Simulation summary

r²SCAN gives W4C2SiGe in P-6m2 a formation enthalpy of 0.14 eV atom⁻¹.
When TiPd3 (P63/mmc) is measured, the formation enthalpy is -260 kJ/mol, or -0.674 eV per atom. r²SCAN predicts that L12 TiPd3 in Pm-3m has a formation enthalpy of -0.66 eV atom⁻¹.
OFR2 gives TiMo<sub>2</sub>V in F-43m, no. 216 a formation enthalpy of -0.07 eV atom⁻¹.
WC gives CsKSeS in P3m1, no. 156 a formation enthalpy of -0.95 eV atom⁻¹.
PET-OMat-S (machine-learned potential) predicts that InNi2Si2 in I4/mmm has a formation enthalpy of -0.17 eV atom⁻¹.
optB86b-vdW gives Ru<sub>2</sub>Ni in I4/mmm, no. 139 a formation enthalpy of 0.13 eV atom⁻¹.
HSE predicts that TiAgInSn in Pmmm, no. 47 (remark: doubtful: it includes the strain energy of another functional's geometry) has a formation enthalpy of -0.10 eV atom⁻¹.
GGA-PBEsol gives SrCd<sub>2</sub>As<sub>2</sub>O<sub>8</sub> in R-3, no. 148 a formation enthalpy of -1.61 eV atom⁻¹.
HSE gives MgScAu<sub>2</sub>Si<sub>2</sub> in P-6m2, no. 187 (remark: doubtful: it includes the strain energy of another functional's geometry) a formation enthalpy of -0.61 eV atom⁻¹.
SG4 predicts that MgPbHgSnTe4 in P2/m has a formation enthalpy of -0.34 eV atom⁻¹.
r²SCAN predicts that SrPbSSe in P4/mmm, no. 123 has a formation enthalpy of -1.54 eV atom⁻¹.
GGA-PBEsol predicts that Zn7Sn3 in C2/m has a formation enthalpy of 0.11 eV atom⁻¹.